Compound; Space group; Theory; Mean atomic volume [A^3/atom]; experimental value
MgCN2; I-42d; DFT-HSE06; 14.0; -
ordered Al₀.₅Ga₀.₅P₀.₅Sb₀.₅; Pm; PET-OMAD-S (machine-learned potential); 24.1; -
Hf₃In₃Rh₂; P6̄2m; DFT-r2SCAN; 19.5; -
pyrite-type NaO₂; -; DFT-r2SCAN; 13.0; NaO2 (Pnnm): volume 13.53 Å³/atom (diffraction)
AsS₅Sc₆; C2/m; SevenNet-0 (machine-learned potential); 18.3; -
chalcopyrite As₂GeZn; -; DFT (LDA); 22.1; volume 22.40 Å³/atom (diffraction)
Ba₂Si; Pnma; DFT-r2SCAN; 38.6; -
BaNa₂Se₄Si; I4̄2m; DFT-HSE06; 28.3; -